## tetragonal Sc3ZnAlIn (space group I4/mmm)
DFT (PBEsol) results
volume: 19.5 A^3/atom

## trigonal MgCdSSe (space group P3m1)
DFT (PBEsol) results
volume: 25.4 A^3/atom

## monoclinic AgGaBr4 (space group C2)
r2SCAN meta-GGA results
volume: 33.3 A^3/atom

## rhombohedral Cu6As2O6SeS (space group R3)
DFT (PBEsol) results
volume: 17.4 A^3/atom

## RbGaH4 (space group F-43m)
DFT (PBEsol) results
volume: 16.9 A^3/atom

## tetragonal Ir2CuZn (space group P4mm), ε_[100] = -1.5%, uniaxial
HSE06 hybrid DFT results
volume: 13.5 A^3/atom

## rhombohedral Ge2AlTaO6 (space group R-3m)
r2SCAN meta-GGA results
volume: 11.9 A^3/atom

## rhombohedral CsTlPb2Cl6 (space group R3)
DFT (PBEsol) results
volume: 34.0 A^3/atom

## trigonal Ge3Si5C8 (space group P3m1)
DFT (PBEsol) results
volume: 10.9 A^3/atom

## tetragonal Hf2NbAg (space group P4/mmm)
DFT (PBEsol) results
volume: 19.2 A^3/atom

## rhombohedral GeSiC2 (space group R3m)
PET-OMAD-S (machine-learned potential) results
volume: 11.1 A^3/atom

## rhombohedral Ca2BiBr (space group R-3m), ε_[0001] = -1%, uniaxial
HSE06 hybrid DFT results
volume: 33.3 A^3/atom

## hexagonal Rh3Al5 (space group P-6m2)
DFT-LDA results
volume: 14.2 A^3/atom

## tetragonal LaHf2Zn (space group P4/mmm)
MS-PBEl results
volume: 22.3 A^3/atom

## Mg2HfTiN4 (space group P2/m), +0.5% uniaxial strain along [001]
DFT (PBEsol) results
volume: 10.5 A^3/atom

## cubic CsRbAuBr (space group F-43m)
r2SCAN meta-GGA results
volume: 37.9 A^3/atom

## orthorhombic HgScAu2Si2 (space group Amm2)
HSE06 hybrid DFT results
volume: 18.3 A^3/atom

## monoclinic Si (space group C2/m), ε_[100] = +2%, uniaxial
r2SCAN meta-GGA results
volume: 21.2 A^3/atom
measured: unstrained Si (Fd-3m): volume = 20.02 Å³/atom (298 K, diffraction)

## tetragonal GaAl4N5 (space group I-4), at 10 gigapascals
PET-MAD-S 1.6 (machine-learned potential) results
volume: 10.1 A^3/atom

## CdZnSe2 (space group P-4m2), +1% biaxial strain in the (001) plane
DFT-LDA results
volume: 24.3 A^3/atom

## orthorhombic TaNb2Pd6Al3 (space group Cmmm)
OFR2 results
volume: 14.9 A^3/atom

## tetragonal Ti3NiRh2 (space group P4/mmm)
DFT (PBEsol) results
volume: 14.0 A^3/atom

## L10 NiFe, ε_[100] = -1.5%, uniaxial
DFT (PBEsol) results
volume: 10.7 A^3/atom
measured: unstrained NiFe (P4/mmm): volume = 11.49 Å³/atom (diffraction)

## tetragonal NbMoCu (space group P4/nmm)
AM05 results
volume: 14.8 A^3/atom